DFT results

DFT-PBE run on MgCuO2 (magnesium copper oxide) in Cm finished: V/N = 12 Å³ per atom
GFN1-xTB (tight binding) run on GeBi2Te4 in R-3m, -2% biaxial strain in the (0001) plane finished: V/N = 28 Å³ per atom; vs experiment: unstrained GeBi2Te4 (R-3m): volume = 29.61 Å³/atom (diffraction)
DFT-PBE run on intermetallic AlNi in C2/m finished: V/N = 12 Å³ per atom; vs experiment: AlNi (Pm-3m): volume = 11.96 Å³/atom (diffraction)
DFT-PBE run on MnP-type platinum monosilicide finished: V/N = 15 Å³ per atom; vs experiment: volume = 14.95 Å³/atom (diffraction)
DFT-PBEsol run on GaAl4Sb5 (gallium aluminum antimonide) in Imm2, +0.75% biaxial strain in the (100) plane finished: V/N = 29 Å³ per atom
DFT-PBEsol run on L12 Ni3Pt in Pm-3m finished: V/N = 12 Å³ per atom
DFT-PBE run on intermetallic LaPb2 in P6/mmm finished: V/N = 33 Å³ per atom
DFT-PBEsol run on wurtzite carborundum finished: V/N = 10 Å³ per atom; vs experiment: volume = 10.34 Å³/atom (diffraction)
rev-vdW-DF2 run on WMo3Te8 (tungsten molybdenum telluride) in Pmm2, +1.6% biaxial strain in the (010) plane finished: V/N = 26 Å³ per atom
DFT-r2SCAN run on Zr2WMo3N6 (zirconium tungsten molybdenum nitride) in P3m1, -1% biaxial strain in the (11-20) plane finished: V/N = 11 Å³ per atom
PW91 run on intermetallic FePtNi in P3m1 finished: V/N = 13 Å³ per atom
PBE+D3(BJ) run on trigonal Se in P3221 (remark: doubtful: it relaxed to a cell whose proportions differ from the given one's by over 8%) finished: V/N = 24 Å³ per atom; vs experiment: volume = 27.26 Å³/atom (diffraction)
PBE+D3(BJ) run on NbMo3S3Se2Te3 in Pm, +2.25% uniaxial strain along [100] finished: V/N = 21 Å³ per atom
MACE-MPA-0 (machine-learned potential) run on MgZnGe2O6 in Cm finished: V/N = 12 Å³ per atom
rev-vdW-DF2 run on SnSi2CGe2 in P3m1, at 8 GPa finished: V/N = 17 Å³ per atom
DFT-r2SCAN run on TaNbMo2P4 (tantalum niobium molybdenum phosphide) in Amm2, +3% biaxial strain in the (001) plane finished: V/N = 16 Å³ per atom
DFT-PBE run on ZrTiSi2 (zirconium titanium silicide) in P21/m finished: V/N = 16 Å³ per atom
vdW-DF-C09 run on CdCl2 (cadmium dichloride) in R-3m finished: V/N = 24 Å³ per atom; vs experiment: volume = 24.94 Å³/atom (diffraction)
PET-OMat-S (machine-learned potential) run on SrSnO3 (strontium tin oxide) in Pm-3m, at 10 GPa finished: V/N = 13 Å³ per atom; vs experiment: SrSnO3 (Pnma) at ambient pressure: volume = 13.13 Å³/atom (diffraction)
DFT-r2SCAN run on Ru4GeSi3 in R3 finished: V/N = 13 Å³ per atom
SevenNet-0 (machine-learned potential) run on Ca2RuO4 (dicalcium ruthenate) in Cmce, +1.5% uniaxial strain along [010] finished: V/N = 13 Å³ per atom; vs experiment: unstrained Ca2RuO4 (Pbca): volume = 12.69 Å³/atom (diffraction)
rVV10 run on SrSnBr4 in P4/nmm, at 4 GPa finished: V/N = 28 Å³ per atom
DFT-PBEsol run on MgS (magnesium monosulfide) in P63mc, -1% biaxial strain in the (0001) plane finished: V/N = 22 Å³ per atom; vs experiment: unstrained MgS (Fm-3m): volume = 17.61 Å³/atom (diffraction)
DFT-PBEsol run on SnPb2Si3Ge6 in P31m finished: V/N = 26 Å³ per atom
DFT-PBE run on Nb3CN2 in P-6m2, -4.5% biaxial strain in the (0001) plane finished: V/N = 10 Å³ per atom
DFT-PBE run on Ge2N2O in Cmc21 finished: V/N = 14 Å³ per atom; vs experiment: volume = 13.68 Å³/atom (diffraction)
GFN1-xTB (tight binding) run on ZrPtSe4 (zirconium platinum selenide) in P-3m1 (remark: doubtful: it relaxed to a cell whose proportions differ from the given one's by over 8%) finished: V/N = 21 Å³ per atom
SevenNet-l3i5 (machine-learned potential) run on GeSnSi4N8 in P1, -2.4% uniaxial strain along [100] finished: V/N = 11 Å³ per atom
DFT-PBEsol run on ZrNb3Si2Ge2 in Pmm2 finished: V/N = 16 Å³ per atom
rev-vdW-DF2 run on AlPN2 in Pmma finished: V/N = 12 Å³ per atom
PBE+U run on GdRe4Si2 in P42/mnm finished: V/N = 16 Å³ per atom
DFT-PBEsol run on Ge2Si in P3m1, +3% biaxial strain in the (0001) plane finished: V/N = 23 Å³ per atom